Simulation summary

ilmenite-type MgSnO3 [R-3] by derived from HSE06, and from the study of self-trapping (r2SCAN, with the carrier's self-interaction removed), with any spin-orbit correction -> theoretical Eg (incl. any SOC shift) − STH level depth 2.78 eV
orthorhombic Hf4O [Cmce, orthorhombic], (041)-oriented surface by r2SCAN (remark: on (041), next to Hf) -> energy barrier for N2 dissociation from the molecularly adsorbed state (r²SCAN) 0.25 eV, final-state energy for N2 dissociation onto adjacent sites (r2SCAN) -8.03 eV, r2SCAN saddle-point energy for N2 dissociation -3.670 eV
monoclinic Ag2CdSiTe2Se2 [C2, monoclinic], (100)-oriented surface by r2SCAN+rVV10 (remark: may be polar) -> E_surf 0.80 J m⁻²
rhombohedral Pd8Ge2As [R-3c, rhombohedral] by r2SCAN -> mean atomic volume 15.0 Å³ per atom
orthorhombic Mg2CdTe3 [Cmc21, orthorhombic] by r2SCAN+rVV10 -> mean atomic volume 33.8 Å³ per atom
Ti3Cu2 [P4/nmm] by r2SCAN -> shear elastic modulus 58 GPa, Young's modulus 152 GPa
α-MgAgSb by r2SCANh -> theoretical electronic band gap 0.55 eV [experiment: band gap 0.16 eV (estimate from experiment)]
triclinic Ag7Cd4CrSi4S16 [P1, triclinic] by r2SCANh -> ΔEf -0.62 eV per atom